| Formula | Symmetry | Functional | Remark | Computed band gap Eg [eV] | experiment |
|---|---|---|---|---|---|
| Cs2BiH | Cmcm | G0W0 with spin-orbit coupling | - | 1.58 | - |
| Cs2NaLaBr6 | I4/m | DD-r²SCANH with spin-orbit coupling | - | 7.20 | - |
| Li2PtH6 | Fm-3m, #225 | r²SCANh | - | 3.95 | - |
| AlSnSbO6 | P312, #149 | hybrid DFT (HSE06) | - | 3.64 | - |
| Rb2K2CdP2 | R-3m, #166 | r²SCAN+rVV10 | - | 1.02 | - |
| thortveitite-type Ca2As2O7 | C2/m, #12 | G0W0 with spin-orbit coupling | - | 6.99 | - |
| Rb2Zn(N3)4 | Pca21, #29 | hybrid DFT (HSE06) | - | 5.27 | - |
| Cs2CeCl6 | P-3m1, #164 | r²SCAN+rVV10 | - | 1.86 | - |
| SmSBr | P21/c, #14 | hybrid DFT (HSE06) | 4f levels left out | 3.51 | - |
| LuO(OH) | P21/m, #11 | hybrid DFT (HSE06) | - | 5.63 | - |
| LiCuGe | P4/nmm, #129 | r²SCAN+rVV10 | - | 0.00 | - |
| PrInO3 perovskite | - | hybrid DFT (HSE06) | 4f levels left out | 4.21 | - |
| RbPbBi | Imm2, #44 | hybrid DFT (HSE06) | - | 0.00 | - |
| Ac2Hg2InGa5 | P-4m2 | DFT (r2SCAN) | - | 0.00 | - |
| CaLaIn2 | I4/mmm, #139 | DFT (r2SCAN) | - | 0.00 | - |
| SiPCl | R3m, #160 | r²SCAN+rVV10 | - | 2.58 | - |
| RhHg4 | Im-3m, #229 | DFT (PBEsol) | - | 0.00 | - |
| AgAuZn2 | Fm-3m, #225 | DFT (r2SCAN) | - | 0.00 | - |
| Cs2KSb | P63/mmc | hybrid DFT (HSE06) | - | 0.83 | - |
| Cs2B4O7 | Fdd2 | DD-RSH-CAM with spin-orbit coupling | - | 8.60 | - |
| CaAlSiO4(OH) | P212121, #19 | DFT (r2SCAN) | - | 6.31 | - |
| ThTe4 | I4/mmm, #139 | rev-vdW-DF2 | - | 0.00 | - |
| wurtzite ZnTe | - | GW (G0W0@r²SCAN) | - | 2.54 | ZnTe (P63mc): band gap = 2.3 eV (nanostructure, micro-photoluminescence of single nanowires at room temperature) |
| SrO | P63/mmc, #194 | hybrid DFT (HSE06) | - | 4.02 | SrO (rocksalt, Fm-3m): band gap = 6.1 eV (powder, O K-edge XES and XAS) |
| Hg2SbF7 | C2/m | hybrid DFT (HSE06) | - | 4.04 | - |
| Na2PbCl6 | P-31m, #162 | r²SCAN+rVV10 | - | 1.51 | - |
| Ba4PtS3 | Pm-3m, #221 | hybrid DFT (HSE06) | - | 2.39 | - |
| WOI4 | I4/m, #87 | hybrid DFT (HSE06) | - | 0.12 | - |
| Cr2Se2S | C2/m, #12 | hybrid DFT (HSE06) | - | 0.68 | - |
| CsNaLi3Cl5 | Pm, #6 | hybrid DFT (HSE06) | - | 6.47 | - |
| monoclinic AlNbO4 | C2/m | hybrid DFT (HSE06) | - | 5.11 | - |
| SrMg5SbAs3 | P3m1, #156 | r²SCAN+rVV10 | - | 1.09 | - |